We ran r2SCAN on AgPtY₂ [Fm3̄m] and found that its cell length a is 7.084 Å, its mass density is 8.984 g cm⁻³ and its average distance from each atom to its closest neighbor is 3.067 Å.
We ran r2SCAN on AuC₂Rb [P4/mmm] (-1.5% uniaxial strain parallel to [001]) and found that its cell length a is 4.494 Å, its unit cell dimension c is 5.113 Å, its mass density is 4.928 g cm⁻³, its average distance from each atom to its closest neighbor is 1.910 Å, its min. C–1NN distance is 1.232 Å and its distance from C to its farthest first-shell neighbor is 1.232 Å.
When AuNi₂Pt₃ [P4/mmm] is calculated with PBEsol, the cell length a is 2.732 Å, the unit cell dimension c is 11.16 Å, the mass density is 17.92 g cm⁻³, the average distance from each atom to its closest neighbor is 2.608 Å, the min. Pt–1NN distance is 2.579 Å and the distance from Pt to its farthest first-shell neighbor is 2.877 Å.
When Ag₃Al₅ [Fmm2] is calculated with r2SCAN, the cell length a is 5.775 Å, the unit cell dimension b is 8.027 Å, the unit cell dimension c is 11.32 Å, the mass density is 5.804 g cm⁻³ and the average distance from each atom to its closest neighbor is 2.783 Å.
Experiment gives Ar (solid, Fm-3m) at ambient pressure a density of 1.636 g/cm³ (solid near melting point). Experiment gives Ar (β (hcp, Mg type), P63/mmc) at ambient pressure a = 3.76, c = 6.141 Å. We ran HSE06+D3 on hexagonal close-packed Ar (at 2 GPa) and found that its cell length a is 3.521 Å, its unit cell dimension c is 5.752 Å, its mass density is 2.148 g cm⁻³, its average distance from each atom to its closest neighbor is 3.521 Å, its min. Ar–1NN distance is 3.521 Å and its distance from Ar to its farthest first-shell neighbor is 3.522 Å.
When PtTa [Pmma] (+2% uniaxial strain parallel to [001]) is calculated with r2SCAN, the cell length a is 4.614 Å, the unit cell dimension b is 2.778 Å, the unit cell dimension c is 5.100 Å, the mass density is 19.11 g cm⁻³, the average distance from each atom to its closest neighbor is 2.778 Å and the min. Ta–1NN distance is 2.778 Å.
When Bi₂S₂Te [Cm] is calculated with rVV10, the cell length a is 7.292 Å, the unit cell dimension b is 4.211 Å, the unit cell dimension c is 9.931 Å, the mass density is 6.846 g cm⁻³, the average distance from each atom to its closest neighbor is 2.946 Å and the average bond length from Bi to its 6 closest atoms is 2.987 Å.
When CuS₃SrY [Cmcm] is calculated with r2SCAN, the cell length a is 3.936 Å, the unit cell dimension b is 13.00 Å, the unit cell dimension c is 10.22 Å, the mass density is 4.271 g cm⁻³ and the average distance from each atom to its closest neighbor is 2.511 Å.
Experimentally, P2W (Cmc21) has a = 3.168, b = 11.165, c = 4.975 Å (295 K, X-ray diffraction, on the paper's own axes). Experimentally, unstrained P2W (MoP2 type, Cmc21) has a density of 9.17 g/cm³. We ran r2SCAN on β-P₂W (biaxial ε∥ = +1%, (001) plane) and found that its cell length a is 3.214 Å, its unit cell dimension b is 11.28 Å, its unit cell dimension c is 4.959 Å, its mass density is 9.079 g cm⁻³, its average distance from each atom to its closest neighbor is 2.275 Å and its min. P–1NN distance is 2.163 Å.
We ran r2SCAN on BaLa₂O₄ [Fd3̄m] and found that its cell length a is 10.49 Å, its mass density is 5.510 g cm⁻³, its average distance from each atom to its closest neighbor is 2.471 Å and its average bond length from O to its 4 closest atoms is 2.487 Å.
When Hf3ZrGe4Sb4 [I4mm] (at 4 GPa) is calculated with r2SCAN, the cell length a is 5.319 Å, the unit cell dimension c is 17.07 Å, the mass density is 9.658 g cm⁻³, the average distance from each atom to its closest neighbor is 2.801 Å, the min. Hf–1NN distance is 2.834 Å and the distance from Hf to its farthest first-shell neighbor is 3.100 Å.
When CsIrTe₂ [R3̄m] (+2.25% uniaxial strain parallel to [0001]) is calculated with r2SCAN, the cell length a is 4.143 Å, the unit cell dimension c is 25.38 Å, the mass density is 7.661 g cm⁻³, the average distance from each atom to its closest neighbor is 2.984 Å, the min. Ir–1NN distance is 2.712 Å and the distance from Ir to its farthest first-shell neighbor is 2.712 Å.
When AlCuRu [Fmmm] is calculated with r2SCAN, the cell length a is 4.657 Å, the unit cell dimension b is 7.695 Å, the unit cell dimension c is 8.940 Å, the mass density is 7.945 g cm⁻³ and the average distance from each atom to its closest neighbor is 2.362 Å.
We ran r2SCAN on Fe₂MnNZn [P4/mmm] and found that its cell length a is 3.770 Å, its unit cell dimension c is 4.017 Å, its mass density is 7.154 g cm⁻³ and its average distance from each atom to its closest neighbor is 2.066 Å.
Experimentally, F6NaRb2Rh (Fm-3m) has a = 8.492 Å (elpasolite, powder) and a density of 4.42 g/cm³ (elpasolite, powder). When F₆NaRb₂Rh [Fm3̄m] is calculated with HSE06, the cell length a is 8.547 Å, the mass density is 4.370 g cm⁻³ and the average distance from each atom to its closest neighbor is 2.222 Å.
When BiFeLa₃ [R3m] (biaxial ε∥ = +2%, (0001) plane) is calculated with r2SCAN, the cell length a is 7.576 Å, the unit cell dimension c is 9.106 Å, the mass density is 7.500 g cm⁻³, the average distance from each atom to its closest neighbor is 2.739 Å, the min. Bi–1NN distance is 3.723 Å and the strain along the (0001) plane normal is -1.141 %.
We ran r2SCAN on AlBaCuSi₂ [I4̄m2] (+0.8% uniaxial strain parallel to [001]) and found that its cell length a is 4.382 Å, its unit cell dimension c is 10.37 Å, its mass density is 4.737 g cm⁻³, its average distance from each atom to its closest neighbor is 2.707 Å, its min. Si–1NN distance is 2.532 Å and its distance from Si to its farthest first-shell neighbor is 2.561 Å.
We ran r2SCAN on AgKO₂ [C2/c] and found that its cell length a is 6.751 Å, its unit cell dimension b is 8.515 Å, its unit cell dimension c is 5.793 Å, its mass density is 3.780 g cm⁻³, its average distance from each atom to its closest neighbor is 2.176 Å and its conventional unit-cell parameter β is 109.2 °.
We ran HSE06 on Ga4NAs2Sb [I-42m] (at 0.5 GPa) and found that its cell length a is 5.516 Å, its unit cell dimension c is 10.70 Å, its mass density is 5.761 g cm⁻³, its average distance from each atom to its closest neighbor is 2.191 Å, its min. As–1NN distance is 2.453 Å and its distance from As to its farthest first-shell neighbor is 2.453 Å.
We ran r2SCAN on LaYO3 [P-3m1] (+2% uniaxial strain along [0001]) and found that its cell length a is 3.780 Å, its unit cell dimension c is 12.22 Å, its mass density is 6.057 g cm⁻³, its average distance from each atom to its closest neighbor is 2.347 Å, its min. La–1NN distance is 2.303 Å and its distance from La to its farthest first-shell neighbor is 2.697 Å.
When unstrained AlAs (zincblende, F-43m) is measured, a = 5.661 Å (298 K) and the density is 3.76 g/cm³. When zinc-blende AlAs [F-43m] (+2% biaxial strain in the (111) plane) is calculated with r2SCAN, the cell length a is 5.737 Å, the mass density is 3.587 g cm⁻³, the average distance from each atom to its closest neighbor is 2.462 Å, the min. As–1NN distance is 2.462 Å, the distance from As to its farthest first-shell neighbor is 2.492 Å and the strain along the (111) plane normal is -0.931 %.
We ran r2SCAN on GaIrRhSc [I4̄m2] and found that its cell length a is 4.386 Å, its unit cell dimension c is 6.196 Å, its mass density is 11.42 g cm⁻³, its average distance from each atom to its closest neighbor is 2.685 Å and its average bond length from Ga to its 8 closest atoms is 2.685 Å.
We ran r2SCAN+rVV10 on S₂Te₂WZr [P3m1] (at 4 GPa) and found that its cell length a is 3.472 Å, its unit cell dimension c is 12.67 Å, its mass density is 7.459 g cm⁻³, its average distance from each atom to its closest neighbor is 2.580 Å, its min. S–1NN distance is 2.450 Å and its distance from S to its farthest first-shell neighbor is 2.488 Å.
When SeTeZn₂ [P4̄m2] (+1.5% uniaxial strain parallel to [001]) is calculated with r2SCAN, the cell length a is 4.150 Å, the unit cell dimension c is 5.962 Å, the mass density is 5.456 g cm⁻³, the average distance from each atom to its closest neighbor is 2.526 Å, the min. Te–1NN distance is 2.618 Å and the distance from Te to its farthest first-shell neighbor is 2.618 Å.
When NiSc₃ [Immm] is calculated with r2SCAN, the cell length a is 3.328 Å, the unit cell dimension b is 4.840 Å, the unit cell dimension c is 9.948 Å, the mass density is 4.012 g cm⁻³, the average distance from each atom to its closest neighbor is 2.679 Å and the average bond length from Ni to its 8 closest atoms is 2.765 Å.
When unstrained MoSe2 (3-layer polytype, R3m) is measured, a = 3.292, c = 19.392 Å (powder). When unstrained MoSe2 (P63/mmc) is measured, the density is 6.9 g/cm³. When 3R-MoSe₂ [R3m] (biaxial ε∥ = +2.4%, (0001) plane) is calculated with r2SCAN+D3(BJ), the cell length a is 3.385 Å, the unit cell dimension c is 19.17 Å, the mass density is 6.649 g cm⁻³, the average distance from each atom to its closest neighbor is 2.544 Å, the min. Mo–1NN distance is 2.544 Å and the distance from Mo to its farthest first-shell neighbor is 2.545 Å.
We ran HSE06 on GaN₂Sc [Cm] (+1% uniaxial strain parallel to [010]) and found that its cell length a is 11.35 Å, its unit cell dimension b is 3.417 Å, its unit cell dimension c is 6.050 Å, its mass density is 4.737 g cm⁻³, its average distance from each atom to its closest neighbor is 1.981 Å and its min. Sc–1NN distance is 2.050 Å.
When Nb₂WZn [P4/mmm] is calculated with r2SCAN, the cell length a is 3.285 Å, the unit cell dimension c is 6.102 Å, the mass density is 10.97 g cm⁻³, the average distance from each atom to its closest neighbor is 2.778 Å and the average bond length from Nb to its 14 closest atoms is 2.963 Å.
When Cu₂GaInO₄ [Pmma] is calculated with r2SCAN, the cell length a is 11.48 Å, the unit cell dimension b is 3.129 Å, the unit cell dimension c is 5.465 Å, the mass density is 6.352 g cm⁻³ and the average distance from each atom to its closest neighbor is 1.896 Å.
When Rb2ZrCl2Br4 [C2/m] (-2% uniaxial strain along [010]) is calculated with r2SCAN, the cell length a is 12.65 Å, the unit cell dimension b is 7.391 Å, the unit cell dimension c is 6.276 Å, the mass density is 3.715 g cm⁻³, the average distance from each atom to its closest neighbor is 2.755 Å and the min. Br–1NN distance is 2.638 Å.
When MgCd2HgTe4 [Pm] (at 2 GPa) is calculated with HSE06, the cell length a is 7.859 Å, the unit cell dimension b is 4.568 Å, the unit cell dimension c is 7.875 Å, the mass density is 5.972 g cm⁻³, the average distance from each atom to its closest neighbor is 2.776 Å and the min. Hg–1NN distance is 2.800 Å.
When Al₃As₄Ga [P3m1] is calculated with r2SCAN, the cell length a is 4.003 Å, the unit cell dimension c is 13.18 Å, the mass density is 4.089 g cm⁻³ and the average distance from each atom to its closest neighbor is 2.455 Å.